Simulation summary

cubic LiHfPtIn [F-43m] by B1WC → computed energy gap 1.7 eV
paramontroseite vanadium(IV) oxide, -1% biaxial strain in the (001) plane by r²SCAN → density of states N(E) averaged over approximately E_F ± 0.4 eV 0.393 states/eV per atom, electron spin polarization in an energy window around E_F 99.91 %, highest spin moment of any atom 0.910 μB, E_strained − E_unstrained 1.295 meV per atom, mean in-plane stress σ_∥ (positive = tensile) -2.078 GPa
LiInO2 [I-42d] by MACE-MPA-0 (machine-learned potential) → elastic constant C44 43.21 GPa, Poisson's ratio (Voigt–Reuss–Hill average) 0.329
tetragonal MgAg2SiS4 [I-42m], at 4 GPa by r²SCAN+D3(BJ) → cell volume per atom 20 Å^3/atom
orthorhombic SrCu2O3 [Cmmm], at 5 GPa by r²SCAN → density of states N(E) averaged over approximately E_F ± 0.4 eV 0.293 states/eV per atom, largest normal-mode wavenumber at the simulation cell's Brillouin-zone center 635.4 cm-1
rhombohedral RuNiSn4 [R-3m] by GGA-PBEsol → wavenumber of the lowest-lying optical phonon at the Brillouin zone centre (negative if imaginary) 69.24 cm-1
rhombohedral Ir4Cu3 [R3] by HSE (remark: without LO-TO splitting) → highest-frequency Γ mode without LO–TO splitting 226 cm-1
wurtzite zinc telluride by PET-MAD-S 1.6+D3(BJ) (machine-learned potential) → cell volume per atom 28 Å^3/atom; vs expt.: volume = 27.59 Å³/atom (diffraction)
Ta2O5 [Cmmm], +2.4% shear strain between [100] and [010] by GGA-PBEsol → E_strained − E_unstrained 0.347 meV per atom, tangential stress 0.342 GPa
orthorhombic Na4Be4As3P [Imm2] by HSE → computed energy gap 1.9 eV
CrAg8 [I4/mmm] by SevenNet-l3i5 (machine-learned potential) (remark: without LO-TO splitting) → highest-frequency Γ mode without LO–TO splitting 148 cm-1
Mg2Os2P [P4/mbm] by PET-OMat-S (machine-learned potential) → elastic constant C44 36.76 GPa, Poisson's ratio (Voigt–Reuss–Hill average) 0.345, polycrystalline longitudinal sound velocity 4.755 km/s, isotropic aggregate V_S 2.312 km/s, Debye temperature from elastic constants 304.4 K
trigonal tin monocarbide [P3m1] by PBEsol0 → computed energy gap 2.3 eV
orthorhombic ordered Hf1.5Ti0.5Sn [Fmm2], on the lattice of Hf3TiGe2 by GGA-PBEsol (remark: doubtful) → density of states N(E) averaged over approximately E_F ± 0.2 eV 0.304 states/eV per atom
monoclinic KAsF4 [C2], +1.5% biaxial strain in the (001) plane by r²SCAN+D3(BJ)-ATM → computed smallest direct gap 5.374 eV
orthorhombic Ca2PF [Pmmn] by GW (G₀W₀@HSE06) → computed smallest direct gap 2.642 eV
CuO [P42/mmc] by LDA → computed energy gap 0.0 eV
trigonal In2GaNSb2 [P3m1], +3% biaxial strain in the (11-20) plane by PET-OMat-S (machine-learned potential) → cell volume per atom 28 Å^3/atom
tetragonal ordered In0.5Al0.5P [P-4m2] by DD-r²SCANH → computed energy gap 2.3 eV; vs expt.: In0.5Al0.5P (alloy, F-43m): smallest direct gap = 2.61 eV (film, 6e+17 carriers per cm³, p-type cladding layer in laser structure, photoreflectance)
orthorhombic Co4CuAgAl2 [Cmmm], +4.5% biaxial strain in the (001) plane, other dimensions held by EAM (force field) (remark: without LO-TO splitting) → highest-frequency Γ mode without LO–TO splitting 305 cm-1
cubic RaZrO3 [Pm-3m] by DD-r²SCANH → computed smallest direct gap 5.702 eV
tetragonal Zn4Si [I4/m], on the lattice of Al4Si by GGA-PBEsol → density of states N(E) averaged over approximately E_F ± 0.2 eV 0.321 states/eV per atom, isotropically averaged Drude plasma energy 9.691 eV, free-carrier plasma energy in the ab plane 9.708 eV, intraband plasma energy for polarisation parallel to the c axis 9.659 eV, direction-averaged ρλ 7.373 10⁻¹⁶ Ω m², basal-plane ρλ 7.259 10⁻¹⁶ Ω m²
tetragonal PdCuSi2 [P4/mmm] by r²SCAN → density of states N(E) averaged over approximately E_F ± 0.2 eV 0.374 states/eV per atom, isotropically averaged Drude plasma energy 8.188 eV, free-carrier plasma energy in the ab plane 8.216 eV, intraband plasma energy for polarisation parallel to the c axis 8.133 eV, direction-averaged ρλ 7.032 10⁻¹⁶ Ω m², basal-plane ρλ 6.929 10⁻¹⁶ Ω m²
monoclinic Mo2SSe2Te [Pm], +2% biaxial strain in the (001) plane by HSE06+D3 → cell length a 5.788 Å, unit-cell edge length b 3.350 Å, lattice parameter c 6.816 Å, mass per unit volume 6.626 g/cm^3, mean NN distance 2.492 Å, shortest Se nearest-neighbour distance 2.518 Å
half-Heusler ZrCoBi by evGW0@r²SCAN → computed energy gap 1.2 eV
monoclinic InAuI2 [C2/m] by r²SCAN → mass per unit volume 5.823 g/cm^3, mean NN distance 2.684 Å, cell length a 10.66 Å, unit-cell edge length b 6.159 Å, lattice parameter c 5.882 Å, angle β between the conventional lattice vectors a and c 123.3 deg
tetragonal ZnSc2GeN4 [I-4], on the lattice of ZnSc2SnN4 by r²SCAN0+SOC → computed energy gap 4.8 eV
monoclinic W2O2Cl5F [C2/m] by rVV10 → formation energy -1.6 eV per atom
trigonal Sr2MgS3 [P-3m1] by GGA-PBEsol → elastic constant C13 39.36 GPa, elastic constant C33 103.3 GPa, elastic constant C44 41.47 GPa, Poisson's ratio (Voigt–Reuss–Hill average) 0.262, polycrystalline longitudinal sound velocity 5.449 km/s, isotropic aggregate V_S 3.094 km/s
orthorhombic Y2ScGaN4 [Pmmm] by r²SCAN → CBM effective mass 0.23 m0
tetragonal HfZrMoAu [P4mm], on the lattice of HfZrMoRh by TPSS → density of states N(E) averaged over approximately E_F ± 0.2 eV 0.748 states/eV per atom, average Fermi velocity 4.273 10⁵ m/s
rhombohedral KLaTl2I6 [R3] by HSE → cell volume per atom 51 Å^3/atom